formula	symmetry	case	functional	remark	calculated electronic band gap [eV]	expt.
CdPbSeTe	P3m1	-	DFT-r2SCAN	-	1.0	-
Sb1 Sc1 Se2 Te1	-	2D sheet, biaxial strain ε∥ = +2%	HSEsol	-	1.4	-
tetragonal ordered Mg0.5Zn0.5O	P-4m2	ε_biax = -1% in the (001) plane	GW (G₀W₀@PBE)	-	3.6	Mg0.5Zn0.5O (alloy, P63mc): band gap 4.5 eV (film)
Hf1 S1 Se1	-	2D sheet, biaxial strain ε∥ = -0.5%	DFT (LDA)	-	0.5	-
monoclinic Cd6 S5 Se1	C2/m	-	DFT-PBE	doubtful: the gap is so narrow that the bands may be crossed or inverted	0.0	-
tetragonal Nb1 O6 Pb2 Zr1	P4/mmm	uniaxial ε_[001] = +3%, ε⊥ = 0	DFT-PBEsol	-	0.0	-
monoclinic Pt1 Re1 Te4	P2/m	-	rev-vdW-DF2	-	0.0	-
orthorhombic Ge1 O6 Si2	C222	at 5 GPa	HSE06@PBE	-	6.7	-